In4AlN5 (R3m) by PET-OMAD-S (machine-learned potential) (remark: without LO-TO splitting) => top optical phonon 737 cm⁻¹
PtPdSi4 (P4/mmm), at 15 gigapascals by PBEsol (remark: without LO-TO splitting) => top optical phonon 472 cm⁻¹
ZrHfZn (I4mm), using the ZrTiZn cell parameters by HSE06 (remark: without LO-TO splitting) => top optical phonon 221 cm⁻¹
CSe (Pnma), at 1 GPa by rVV10 (remark: without LO-TO splitting) => top optical phonon 984 cm⁻¹
Ca3MgO4 (Cmmm), uniaxial strain ∥ [001]: -0.8% by r²SCAN (remark: without LO-TO splitting) => top optical phonon 539 cm⁻¹
LiRuF6 (P312) by SevenNet-0 (machine-learned potential) (remark: without LO-TO splitting) => top optical phonon 604 cm⁻¹
CaAuInGa (C2/m), at 3 gigapascals by PBEsol (remark: without LO-TO splitting) => top optical phonon 217 cm⁻¹
InAl2N3 (I-4m2), uniaxial strain ∥ [110]: +1.5% by PBEsol (remark: without LO-TO splitting) => top optical phonon 707 cm⁻¹
BaPbIn2N2 (Imma) by PBEsol (remark: without LO-TO splitting) => top optical phonon 558 cm⁻¹
GaAl4As5 (I-4m2) by PBEsol (remark: without LO-TO splitting) => top optical phonon 386 cm⁻¹
YPd (Cmcm) by SevenNet-l3i5 (machine-learned potential) (remark: without LO-TO splitting) => top optical phonon 145 cm⁻¹
Mg3Hg3Se2S4 (Cm) by r²SCAN (remark: without LO-TO splitting) => top optical phonon 349 cm⁻¹
Cs2MgH4 (I4/mmm) by HSE06 (remark: without LO-TO splitting) => top optical phonon 1038 cm⁻¹
BaMgIn3 (I-4m2) by r²SCAN (remark: without LO-TO splitting) => top optical phonon 192 cm⁻¹
Cu2CdSiSe4 (Pmn21), +2% uniaxial strain along [100] by PET-OMat-S (machine-learned potential) (remark: without LO-TO splitting) => top optical phonon 389 cm⁻¹
V6CN2 (P312) by HSE12 (remark: without LO-TO splitting) => top optical phonon 742 cm⁻¹
Mo2Ag2Cu (I4mm) by PBEsol (remark: without LO-TO splitting) => top optical phonon 228 cm⁻¹
Cs2TeBr4I2 (C2/m) by PET-OMAD-S+D3(BJ) (machine-learned potential) (remark: without LO-TO splitting) => top optical phonon 198 cm⁻¹
Hf3S5Se (Cm) by r2SCAN+D3(BJ) (remark: without LO-TO splitting) => top optical phonon 333 cm⁻¹
SnBrI3 (P21), at 2 GPa by rVV10 (remark: without LO-TO splitting) => top optical phonon 239 cm⁻¹
CaIn2TiO6 (R3) by PBEsol (remark: without LO-TO splitting) => top optical phonon 631 cm⁻¹
Ba2SrS3 (Immm) by PBEsol (remark: without LO-TO splitting) => top optical phonon 213 cm⁻¹
Ga3P2Sb (P-4m2) by r²SCAN (remark: without LO-TO splitting) => top optical phonon 363 cm⁻¹ [experimental value: Ga3P2Sb (alloy, F-43m): highest zone-centre phonon 335 cm⁻¹ (film, Raman scattering)]
RbAgSeTe2 (C2/c) by PBEsol (remark: without LO-TO splitting) => top optical phonon 162 cm⁻¹